tetragonal HfTe (P4/nmm) by rev-vdW-DF2 -> computed band gap 0.00 eV
orthorhombic VTe (vanadium monotelluride) (Pmmn), non-spin-polarized by r²SCAN+rVV10 -> computed band gap 0.00 eV
half-Heusler LiMgP (F-43m) by DFT (r2SCAN) -> computed band gap 1.90 eV [measured: band gap 2.3 eV (cubic MgAgAs type (C1b, half-Heusler), powder, 300 K, UV-Vis diffuse reflectance)]
triclinic CaAs2P (P-1) by hybrid DFT (HSE06) -> computed band gap 0.00 eV